First-principles data

When Pt9FeMn2 (P-3m1, No. 164) is calculated with optB88-vdW, the density of states within about 0.4 eV of the Fermi energy is 0.798 states/eV per atom, the spin polarisation in the vicinity of the Fermi level is 1.13 % and the maximum local spin moment is 3.679 μ_B.

We ran PET-OMAD-S (machine-learned potential) on θ-CuAl2 (I4/mcm, No. 140) and found that its Hill shear modulus is 35.33 GPa, its Hill Young's modulus E_H is 94.94 GPa, its C11 is 150.9 GPa, its C12 is 76.38 GPa, its C13 is 75.63 GPa and its C33 is 154.9 GPa. In the lab, CuAl2 (I4/mcm) shows a shear modulus of 41.4 GPa (4.2 K, ultrasonic pulse-echo) and a Young's modulus of 109.9 GPa (theta phase, 4.2 K, pulse-echo-overlap ultrasound).

When Sn8AuAg (C222, No. 21) (-2% equibiaxial strain in (100)) is calculated with GGA-PBEsol (remark: doubtful), the ΔE vs. the undeformed cell is 5.298 meV atom⁻¹.

We ran DFT-LDA on Ru4FeMnTa2 (I4/mmm, No. 139) and found that its magnetic moment is 0.92 μB per atom.

When CrTiNa2S4 (P2/m, No. 10) is calculated with r²SCAN, the E_form is -1.43 eV per atom.

When PbSn4Te5 (I4, No. 79) is calculated with r²SCAN (remark: doubtful: the gap is so narrow that the bands may be inverted), the effective mass of electrons is 0.13 m_0.

We ran PET-OMAD-S (machine-learned potential) on GeN (Pnnm) and found that its cell volume per atom is 14.6 Å3/atom.

When InZn2AgSe4 (I-42m, No. 121) is calculated with HSE, the calculated direct gap E_g,dir is 1.482 eV.